Calculations on orthorhombic AuIrHf [Cmcm] with DFT-HSE06 yield a theoretical band gap of 0.00 eV.

With rigid-ion Morse (force field), we obtain for Ruddlesden-Popper TiSr2O4 [I4/mmm] a volume of 13.8 Å³/atom. Measurements on it find a volume of 13.58 Å³/atom (diffraction).

Calculations on cubic MgSr3O4 [Pm-3m] with rigid-ion Morse (force field) yield a volume of 15.6 Å³/atom.

With PET-OMAD-S (machine-learned potential), we obtain for alpha-PbO2-type GeO2 [Pbcn] a shear modulus (Hill average) of 131.6 GPa, a Young's modulus (Hill average) of 332.9 GPa, a Poisson's ratio (Hill average) of 0.265, a longitudinal speed of sound in a polycrystal of 8.091 km/s, a transverse speed of sound in a polycrystal of 4.578 km/s and an elastic Debye temperature of 722.8 K. Experimentally, GeO2 (amorphous) has a shear modulus of 18.7 GPa (glass, listed for glass transition range) and a Debye temperature of 307 K (from elastic constants, sound velocities). Experimentally, GeO2 (amorphous, vitreous) has a Young's modulus of 43.3 GPa (298 K) and a Poisson's ratio of 0.19 (77 K). Experimentally, GeO2 (rutile, P42/mnm) has a longitudinal speed of sound of 8.56 km/s (293 K, Hill average of single-crystal elastic constants, ultrasonic pulse) and a transverse speed of sound of 4.9 km/s (298 K).

Calculations on laitakarite (Bi4Se3) [R-3m] (+2.4% uniaxial strain along [11-20], other dimensions held) with HSE06+D3(BJ) yield an energy relative to the unstrained cell of 4.790 meV/atom and a uniaxial stress, positive in tension of 2.175 GPa.

Calculations on C2H6Hg2O6S2 [C2/c] (at 3 GPa) with rVV10 yield a volume of 11.4 Å³/atom.

With DFT-r2SCAN, we obtain for tetragonal Cs3TeO4F [I4/mcm] an energy of formation of -1.88 eV/atom.

With rev-vdW-DF2, we obtain for trigonal Al3B3N4As2 [P3m1] (in the Al3B3N4P2 lattice) (remark: doubtful: the average over energy may be far from the value at the Fermi level itself, and can even change the other way) a density of states within about 0.4 eV of the Fermi level of 0.091 states/eV per atom.

With AM05, we obtain for orthorhombic Sn2Si3 [Imma] (in the Ge2Si3 lattice) a density of states within about 0.2 eV of the Fermi level of 0.085 states/eV per atom.

Calculations on NbTi4N5 [I4/mmm] with DFT-PBEsol yield an elastic constant C33 of 665.8 GPa, an elastic constant C44 of 151.6 GPa, a Poisson's ratio (Hill average) of 0.244, a longitudinal speed of sound in a polycrystal of 9.547 km/s, a transverse speed of sound in a polycrystal of 5.557 km/s and an elastic Debye temperature of 864.6 K.

With r2SCAN+SOC, we obtain for orthorhombic ZnAg2BaSi [Imm2] a density of states within about 0.2 eV of the Fermi level of 0.303 states/eV per atom.

Calculations on cubic AlRhNbLi [F-43m] with r2SCAN0 yield a theoretical band gap of 1.38 eV.

With DFT-PBEsol, we obtain for Rb2SCl4 [I4/mmm] a static permittivity of 7.5.

With DFT-HSE06, we obtain for UAl2 [Fd-3m] a density of states within about 0.2 eV of the Fermi level of 0.333 states/eV per atom, a spin polarisation near the Fermi level of -24.88 % and a largest spin moment on one atom of 2.574 μB.

With DFT-PBEsol, we obtain for fluorite-type Al2Au (+2% uniaxial deformation along [110]) a volume of 18.1 Å³/atom. In experiments on unstrained Al2Au (Fm-3m), the volume is 18.00 Å³/atom (diffraction).

Calculations on orthorhombic Al4Se4TeS [Pmm2] ((100)-plane biaxial strain: +3%, cell clamped out of plane) with DFT-PBEsol yield a theoretical band gap of 2.15 eV.

Calculations on Ba2FeNbO6 [Fm-3m] with mBEEF (remark: not the ground state) yield a largest spin moment on one atom of 4.131 μB.

With MACE-MPA-0 (machine-learned potential), we obtain for cubic ZnIrBa2S6 [Fm-3m] a volume of 23.0 Å³/atom.

Calculations on trigonal SnCd3Pb2S6 [P3m1] with vdW-DF3-opt1 yield a theoretical smallest direct gap of 0.601 eV.

Calculations on monoclinic In2Si2O7 [C2/m] with HSE06@PBE yield a theoretical smallest direct gap of 4.696 eV.

With DFT-HSE06, we obtain for rhombohedral ZnBaGe2O6 [R-3] (in the SrZnGe2O6 lattice) an elastic Debye temperature of 455.8 K.

Calculations on Ga2F3 [C2/m] with PET-MAD-S 1.6 (machine-learned potential) (remark: without LO-TO splitting) yield a top optical phonon of 482 cm-1.

With DFT-r2SCAN, we obtain for hexagonal RuCr2TiC2 [P63/mmc] a density of states within about 0.4 eV of the Fermi level of 0.770 states/eV per atom.

Calculations on rhombohedral Sn4Ti6Zr [R-3m] ((0001) plane strained biaxially by +1%) with DFT-r2SCAN yield a volume of 19.6 Å³/atom.